HSE gives scheelite-type lutetium orthovanadate (+2.4% uniaxial strain parallel to [100]) a theoretical electronic band gap of 4.05 eV. Experimentally, unstrained LuVO4 (I41/amd) has a band gap of 3.87 eV (luminescence excitation spectra). HSE predicts that V3AlN (Cmcm) has a theoretical electronic band gap of 0.00 eV. LDA (VWN) gives beta-indium monoselenide a theoretical electronic band gap of 0.28 eV. Experimentally, it has a band gap of 1.34 eV (single crystal, 17 K, optical absorption edge). HSE predicts that tantalum phosphide (I41md, tetragonal) (-1% uniaxial strain parallel to [001]) has a theoretical electronic band gap of 0.00 eV. Experiment gives unstrained TaP (I41md) a band gap of 0 eV (metallic, no gap). HSE predicts that Li3SO4F (P-43m, cubic) has a theoretical electronic band gap of 8.56 eV. DFT-LDA gives Zn7Ni (Fm-3m, cubic) a theoretical electronic band gap of 0.00 eV. DD-r2SCANH predicts that MoCa2SrN4 (Pmn21, orthorhombic) (under 8 GPa pressure) has a theoretical electronic band gap of 3.92 eV. MS-PBEl predicts that D022 Pt3V (under biaxial strain of +2.4% in the (001) plane) has a theoretical electronic band gap of 0.00 eV. HSEsol gives VBAsO (P4/nmm, tetragonal) a theoretical electronic band gap of 0.00 eV. evGW0@PBEsol predicts that Mo2W2SeTe7 (P3m1, trigonal) (ε = +2% along [1-100], all other strain components zero) has a theoretical electronic band gap of 0.82 eV. HSE gives Al7P2AsSb4 (R3m) a theoretical electronic band gap of 1.01 eV. HSE gives Ta4Nb3W (P4/mmm) a theoretical electronic band gap of 0.00 eV. rev-vdW-DF2 gives vanadium oxydifluoride (Imm2, orthorhombic) (90° spiral magnetic order) a theoretical electronic band gap of 0.56 eV. HSE gives In2Ge2S7 (C2/m, monoclinic) a theoretical electronic band gap of 0.78 eV. r²SCAN predicts that CuGeP2 (I-42d, tetragonal) has a theoretical electronic band gap of 0.00 eV. PBEsol+SOC gives iron (Fm-3m, cubic) (shear strain of +2.4% between the [001] and [110] directions) a theoretical electronic band gap of 0.00 eV. Experimentally, unstrained Fe (phase not stated) has a band gap of 0 eV (a metal, no gap).